Sc2GaN3 (I4/mmm), +1% equibiaxial strain in (001) by DFT (PBEsol) → volume 10.8 Å³ per atom
hcp Au, relaxed from hcp by HISS+SOC (remark: doubtful: it includes the strain energy of another functional's geometry) → energy relative to the fcc structure 31.37 meV/atom
NaLiBe2Sb2 (P-3m1) by optB86b-vdW → formation energy -0.20 eV per atom
Ca3PCl3 (Cmmm) by r2SCAN meta-GGA → density 2.333 g/cm³, mean distance to the nearest neighbour 2.840 Å, lattice constant a 8.034 Å, lattice constant b 8.035 Å, lattice constant c 5.681 Å, mean distance from the Ca site to its 4 nearest neighbours 2.841 Å
LaCoIrGe2 (I-4m2) by r²SCAN-L → density of states within about 0.2 eV of the Fermi level 0.523 states/eV per atom
MgMo2Rh3 (P4/mmm) by r²SCAN+SOC → formation energy -0.27 eV per atom
Ta2V2WMo (P4mm) by DFT (PBEsol) → bulk modulus 229 GPa
MgZnGeS4 (I-4) by DD-r²SCANH → calculated band gap 4.18 eV
W2Ni (I4/mcm) by r2SCAN meta-GGA → density of states within about 0.2 eV of the Fermi level 0.966 states/eV per atom
Zr2TaIr (P4_2/mmc) by r2SCAN meta-GGA → resistivity from phonons at 300 K (in the basal plane) 74.29 μΩ cm, resistivity from phonons at 300 K (along c) 87.96 μΩ cm, electron-phonon coupling constant λ 1.029, electrons' mean free path at 300 K 1.732 nm
Sn2ZrS2Se4 (P-3m1) by r²SCAN+rVV10 → formation energy -0.91 eV per atom
corundum-type V2O3 (R-3c) by MACE-MPA-0 (machine-learned potential) → volume 10.7 Å³ per atom; vs experiment: volume = 9.88 Å³/atom (diffraction)
hexagonal delafossite ScCuO2, sheared by +3.38% between the [0001] and [11-20] axes by r2SCAN meta-GGA (remark: doubtful: differences from other cells or methods may come from unequal k-meshes, smearings or other settings) → mean lattice thermal conductivity at 300 K 23.38 W/(m K), lattice thermal conductivity across the c axis at 300 K 20.74 W/(m K), lattice thermal conductivity along the c axis at 300 K 28.67 W/(m K), mean lattice thermal conductivity at 300 K with a single isotope of each element 24.03 W/(m K)
zinc-blende BP (F-43m), -1% biaxial strain in the (110) plane by DFT (PBEsol) → energy relative to the unstrained cell 3.598 meV/atom, mean in-plane stress, positive in tension -4.558 GPa
Ti3Si4C7 (R3m), -2% equibiaxial strain in (10-10) by HSE06 hybrid DFT → calculated smallest direct gap 1.809 eV, energy relative to the unstrained cell 13.09 meV/atom, mean in-plane stress, positive in tension -9.390 GPa
Al8NP7 (P-4m2) by r2SCAN meta-GGA → formation energy -0.77 eV per atom
Hg2Al (Cmmm) by r2SCAN meta-GGA → lowest optical phonon at the zone centre (negative if imaginary) -95.87 cm⁻¹
CsKFeGeTe4 (I222) by DFT (PBEsol) → bulk modulus 19 GPa
CuRh4Ti5 (P4/mmm) by DFT (PBEsol) (remark: doubtful: the cell is unstable against strain in DFT) → elastic constant C11 184.4 GPa, elastic constant C12 214.6 GPa, elastic constant C13 178.8 GPa, elastic constant C33 220.9 GPa, elastic constant C44 64.67 GPa
InAl2NSb2 (Imm2) by r2SCAN meta-GGA → density of states within about 0.2 eV of the Fermi level 0.057 states/eV per atom
Ca2CuSnN (P4/mmm) by r²SCAN+D3(BJ) → volume 19.6 Å³ per atom
Rb2PdF2Br2 (Pmm2) by PET-MAD-S 1.6 (machine-learned potential) → bulk modulus 19 GPa
SrZrCo2 (P4/mmm) by DFT (PBEsol) → density of states within about 0.2 eV of the Fermi level 0.756 states/eV per atom, mean Fermi velocity 2.364 10⁵ m/s, spin polarisation near the Fermi level -6.05 %, largest spin moment on one atom 0.283 μB
BaMgO2 (P4/nmm), at p = 8 GPa by MACE-MPA-0 (machine-learned potential) → volume 14.5 Å³ per atom